Simulation summary

At the WC level, a (110)-oriented surface of CaMgLa2 (P4/mmm, tetragonal) (slab thickness = 8.5 Å) shows a workfunction of 2.10 eV.

At the DFT-LDA level, a (110)-oriented surface of Pb2CdSnTe4 (P4mm, tetragonal) (slab thickness = 12.6 Å) (remark: doubtful: it includes the strain energy of another functional's geometry) shows a specific surface energy of 0.24 J m⁻².

At the r2SCAN meta-GGA level, a neutral arsenic vacancy (next to 4 Ga) in ordered In0.375Ga0.625As (Fmm2, orthorhombic) (32-atom simulation cell, with respect to the elemental phases) shows a formation energy of 3.54 eV.

According to SCAN+rVV10, Sn substituting for Bi in AgBiF4 (I41md) (1 in 4) has a net spin magnetization integrated over the cell of 1 μB and a largest atomic spin magnetic moment of 0.370 μB.

At the PET-OMat-S (machine-learned potential) level, Ti4CoIr3Ge4 (Pm, monoclinic) shows a transverse acoustic velocity v_T in polycrystalline form of 2.553 km/s and a Debye temperature from elastic constants of 344.8 K.

According to r²SCAN+SOC, the (11-20) surface of BaLa3 (R-3m) (11.2 Å film) has a workfunction of 2.53 eV.

According to DFT (PBEsol), Sn substituting for In (site 1 of 2) in a sheet of In2Te3 (1 in 14) has a workfunction of 5.00 eV.

At the HSE06 hybrid DFT level, a (010)-oriented surface of Al5P2As2Sb (Cm, monoclinic) (slab thickness = 6.0 Å) shows an average nearest-neighbor distance ⟨d_NN⟩ of 2.403 Å, a separation of the film's two opposite outermost atomic planes of 4.862 Å and a min. internuclear distance of 2.318 Å.

According to r2SCAN meta-GGA, SnPbSeTe (I-4m2) has a reflectance at 589 nm of 62.26 %, an index of refraction at 589 nm of 5.227, an index of refraction at 193 nm of 1.210 and an extinction coefficient k at 193 nm of 1.257.

At the MS-PBEl level, a carbon substitutional on nitrogen (next to 4 Nb, 1 Ti and 1 Zr) in Zr2TiNbN4 (P4mm, tetragonal) (sublattice concentration 1/16) (remark: doubtful: it includes the strain energy of another functional's geometry) shows a substitutional energy of 0.63 eV.

According to SCAN+rVV10, Ru5Ir (P-62m) has a computed band gap of 0.00 eV.

Measurements on bulk Sb2Te3 (phase not stated) find a band gap of 0.3 eV (thermal gap, slowly crystallized samples; zero gap also reported). At the HSE06+D3 level, a sheet of Sb2Te3 (P-3m1) (2 layers) shows a computed band gap of 0.84 eV.

Experimentally, CaCoOS (P63mc) has an ordered moment of 2.72 μB (for Co, 8 K, neutron powder diffraction). According to DFT (PBEsol), CaCoOS (Cmc21, orthorhombic) has a largest atomic spin magnetic moment of 1.812 μB.

At the HSE06 hybrid DFT level, a (11-20)-oriented surface of YCuSi (P63/mmc, hexagonal) (slab thickness = 6.1 Å) shows a density of electronic states g(E) within roughly 0.2 eV on either side of the Fermi level of 0.526 states/eV per atom.

According to DFT (PBEsol), ScNiP (Pnma, orthorhombic) has an average volume per atom of 13.6 Å³ per atom.

According to PET-OMat-S (machine-learned potential), Nb4Sn3 (I4/mmm, tetragonal) (remark: without LO-TO splitting) has a highest optical phonon frequency at Γ of 211 cm-1.

At the PET-OMat-S (machine-learned potential) level, a (110)-oriented surface of Mo2Pd3 (I4/mmm, tetragonal) (slab thickness = 5.8 Å) shows a specific surface energy of 2.20 J m⁻².

According to PBE0, ThTlAuSeS2 (Cmcm, orthorhombic) has a median optical transition energy of 5.973 eV.

At the HSE06 hybrid DFT level, a (100)-oriented surface of Gd2CuO4 (I4/mmm, tetragonal) (slab thickness = 7.7 Å) (remark: doubtful: this k-mesh is coarse for a metal) shows a workfunction of 4.31 eV.

At the r2SCAN meta-GGA level, Ni2Pt2Al5Si3 (Fmm2, orthorhombic) shows a crystallographic density D_x of 6.620 g/cc, an average nearest-neighbor distance ⟨d_NN⟩ of 2.399 Å, a lattice parameter a of 7.894 Å, a unit-cell edge length b of 7.919 Å, a cell length c of 11.66 Å and an avg. distance from Al to its 10 NNs of 2.687 Å.

At the MACE-MPA-0 (machine-learned potential) level, a neutral silicon vacancy in TiPtSi (P63mc, hexagonal) (36-atom simulation cell, with respect to the elemental phases) shows a formation energy of 2.49 eV.

According to r²SCAN+SOC, the (11-20) surface of TiNbMo2N4 (P-6m2) (7.1 Å film) has a density of electronic states g(E) within roughly 0.2 eV on either side of the Fermi level of 0.512 states/eV per atom.

According to DFT (PBEsol), a (110)-oriented surface of Nb2RhCo (P4/mmm, tetragonal) (slab thickness = 4.0 Å) has a computed band gap of 0.00 eV.

At the HSE06 hybrid DFT level, a neutral silicon vacancy (site 1 of 2) in Sn3Si4Ge7 (R3, rhombohedral) (28-atom simulation cell, with respect to the elemental phases) (remark: doubtful: it includes the strain energy of another functional's geometry) shows a formation energy of 3.22 eV.

According to r2SCAN meta-GGA, a (100)-oriented surface of D022-TiNi3 (slab thickness = 7.1 Å) has a density of electronic states g(E) within roughly 0.2 eV on either side of the Fermi level of 0.848 states/eV per atom.

According to r2SCAN meta-GGA, TaNbNi (Fmmm, orthorhombic) has a lattice parameter a of 4.850 Å, a unit-cell edge length b of 8.679 Å and a cell length c of 8.850 Å.

Experiment gives bulk BaAl2S4 (cubic, Pa-3) a band gap of 4.1 eV. According to HSE06 hybrid DFT, a (100)-oriented surface of BaAl2S4 (I422, tetragonal) (slab thickness = 11.5 Å) has a computed smallest valence-to-conduction band gap at the same k-point of 4.418 eV.

According to AM05, a (001) surface slab of MgV5Ru6 (~13 Å slab cut parallel to the {110} planes of the cubic parent structure) has a workfunction of 4.51 eV.

At the r²SCAN+SOC level, Hf2ZrCN2 (Immm, orthorhombic) shows an average volume per atom of 12.1 Å³ per atom.

At the HSE06 hybrid DFT level, a neutral titanium vacancy in TiGeO4 (Pmc21, orthorhombic) (24-atom supercell) (remark: doubtful) shows a computed largest eigenvalue gap in the neighborhood of the Fermi level of 2.231 eV.

According to DFT-LDA, MgInSiN3 (Cc, monoclinic) has a conduction-band effective mass of 0.30 m0.

At the r²SCAN+D3(BJ) level, an arsenic substitutional on tantalum in 2H-TaS2 (P63/mmc, hexagonal) (sublattice concentration 1/8) shows a lattice parameter a of 3.348 Å, a cell length c of 12.12 Å, a doped-site bond distance d_avg, averaged over the 6 nearest neighbours of 2.540 Å and a ΔV_atom/V_atom of 2.024 %.